As measured, BiAsO4 (phase not stated) has a formation enthalpy of -795.21 kJ/mol (298.15 K). With DFT (PBEsol), we obtain for orthorhombic BiAsO₄ (Cmmm, orthorhombic) (remark: doubtful: it includes the strain energy of another functional's geometry) a formation energy of -0.98 eV per atom.

Measurements on SiC (P63mc) find a formation enthalpy of -65.2 kJ/mol (6H, 298 K). With MACE-MPA-0 (machine-learned potential), we obtain for 6H-SiC (initial structure: P63mc, variant 1) a formation energy of -0.28 eV per atom.

Calculations on In2PAs (Cm) (-0.8% biaxial strain in the (001) plane) with DFT (LDA) yield a volume of 26.0 Å³ per atom.

Calculations on orthorhombic BaHfTi₂O₇ (Imma, orthorhombic) (at a pressure of 12 GPa) with r²SCAN+rVV10 yield a hole mass (harmonic mean over directions) of 0.766 m_e.

With DFT (PBE), we obtain for monoclinic ordered GaP₀.₂₅As₀.₂₅Sb₀.₅ (Pm, monoclinic) a volume of 25.9 Å³ per atom.

Calculations on tetragonal SrTi₂ZrO₆ (P4/mmm, tetragonal) with MACE-MPA-0 (machine-learned potential) yield a volume of 11.8 Å³ per atom.

In experiments on unstrained Na2BaMgP2O8 (P-3), the volume is 12.17 Å³/atom (diffraction). Calculations on trigonal Na₂BaMgP₂O₈ (P-3, trigonal) (-1.5% biaxial strain parallel to (0001)) with PET-MAD-S 1.6 (machine-learned potential) yield a volume of 11.9 Å³ per atom.

Calculations on tetragonal YOCl (+1.5% biaxial strain parallel to (001)) with MACE-MPA-0 (machine-learned potential) yield an energy relative to the unstrained cell of 2.423 meV/atom and a mean in-plane stress, positive in tension of 1.498 GPa.

With DFT (LDA), we obtain for trigonal Al₆NP₃Sb₂ (P3m1, trigonal) a density of states within about 0.4 eV of the Fermi level of 0.093 states/eV per atom.

With DFT (PBEsol), we obtain for hexagonal ZrTi₂ (P6/mmm, hexagonal) (+1% biaxial strain parallel to (0001)) a lowest optical phonon at the zone centre (negative if imaginary) of 110.8 cm⁻¹.

With PBE+U, we obtain for orthorhombic LuEu₄Mo₂B₇ (Cmmm, orthorhombic) a largest spin moment on one atom of 6.680 μB.

Calculations on trigonal Ga₂AlP₃ (P3m1, trigonal) with PET-OMat-S (machine-learned potential) yield a volume of 20.9 Å³ per atom.

Calculations on CaF2-type NiSi₂ (-4.5% uniaxial strain parallel to [001]) with DFT (LDA) yield a calculated band gap of 0.00 eV.

With DFT (r2SCAN), we obtain for Na3P (Fm-3m) (on the lattice of Na3As) (remark: without LO-TO splitting) a highest zone-center phonon frequency of 189 cm⁻¹.

Calculations on YInAlN3 (P21) with SevenNet-l3i5 (machine-learned potential) (remark: without LO-TO splitting) yield a highest zone-center phonon frequency of 686 cm⁻¹.

Experiment gives La2Zn17 (R-3m) a = 9.132, c = 13.334 Å (diffraction). With DFT (r2SCAN), we obtain for rhombohedral La₂Zn₁₇ (R-3m, rhombohedral) a lattice constant a of 9.024 Å, a lattice constant c of 13.16 Å, a density of 7.459 g/cm³ and a mean distance to the nearest neighbour of 2.638 Å.

With DFT (PBE), we obtain for CuAu-ordered InGaP2 (P-4m2) a density of 4.346 g/cm³, a mean distance to the nearest neighbour of 2.449 Å, a lattice constant a of 4.042 Å, a lattice constant c of 5.763 Å and a mean distance from the P site to its 4 nearest neighbours of 2.484 Å.

Calculations on trigonal Pd₃AuSn₂ (P-3m1, trigonal) with DFT (PBEsol) yield a calculated band gap of 0.00 eV.

Calculations on orthorhombic NaCaAsO₄ (Pnma, orthorhombic) (+3% biaxial strain parallel to (001)) with DFT (PBE) yield a mean in-plane stress, positive in tension of 3.151 GPa.

Calculations on Si2HfMo2N5 (R3m) with DFT (PBE) (remark: doubtful: it includes the strain energy of another functional's geometry) yield a formation energy of -0.45 eV per atom.

Calculations on FeSe (P4/nmm) (-0.5% biaxial strain in the (001) plane) with DFT (LDA) (remark: doubtful) yield a density of states within about 0.2 eV of the Fermi level of 0.765 states/eV per atom and a mean Fermi velocity of 2.500 10⁵ m/s.

Calculations on rhombohedral KBiTe₂ (R-3m, rhombohedral) with DFT (r2SCAN) yield a volume of 37.2 Å³ per atom.

Calculations on ZrPb4Ge5 (I-4) with DFT (PBEsol) yield a volume of 31.0 Å³ per atom.

With DFT (r2SCAN), we obtain for trigonal ordered ZnS₀.₅Se₀.₅ (P3m1, trigonal) (+2.25% (0001) biaxial strain, out-of-plane dimension fixed) a mean electron effective mass of 0.16 electron masses.

Calculations on LiLaRu2O6 (P4/mmm) (at 20 GPa) with SCAN (remark: doubtful) yield a net magnetic moment of 0.40 μB per atom.

Calculations on Ba2LaTaO6 (R-3) with GW (G₀W₀@PBE) yield a calculated band gap of 5.05 eV.

Calculations on tetragonal CoPdGe (P4/nmm, tetragonal) with SevenNet-0 (machine-learned potential) yield a bulk modulus of 163 GPa.

With DFT (PBEsol), we obtain for monoclinic ThTi₂O₆ (C2/c, monoclinic) (+0.5% uniaxial strain parallel to [010]) a static dielectric constant of 34.6.

With DFT (PBEsol), we obtain for tetragonal Ba₃ZrTi₂O₉ (P4/mmm, tetragonal) (+4.5% [110]/[001] shear strain) (remark: doubtful) a hole mass (harmonic mean over directions) of 1.245 m_e.

With PET-OMAD-S+D3(BJ) (machine-learned potential), we obtain for monoclinic ordered WS₀.₇₅SeTe₀.₂₅ (Cm, monoclinic) a volume of 18.6 Å³ per atom.

In experiments on unstrained KNbO3 (P4mm), the volume is 12.98 Å³/atom (diffraction). Calculations on rhombohedral KNbO₃ (+1% biaxial strain parallel to (0001)) with CHGNet 0.3.0 (machine-learned potential) yield a volume of 13.9 Å³ per atom.

With revPBE, we obtain for HfZrGeSiO8 (I-4) (-2.4% uniaxial strain along [001]) a calculated band gap of 4.28 eV.